DFT results

formula & symmetry & method & P-wave velocity [km/s] & transverse sound velocity v$_{t}$ [km/s] & θ$_{D}$ [K] & lab value \\
\hline
chalcopyrite ZnGeAs$_{2}$ & - & rVV10 & 4.56 & 2.64 & 300 & transverse speed of sound 2.73 km/s, Debye temperature 263 K (from elastic constants) \\
BaMn2Sb2 & I4/mmm & r2SCAN+rVV10 & 3.50 & 1.95 & 212 & Debye temperature 202 K (tetragonal ThCr2Si2-type, calorimetric, heat capacity) \\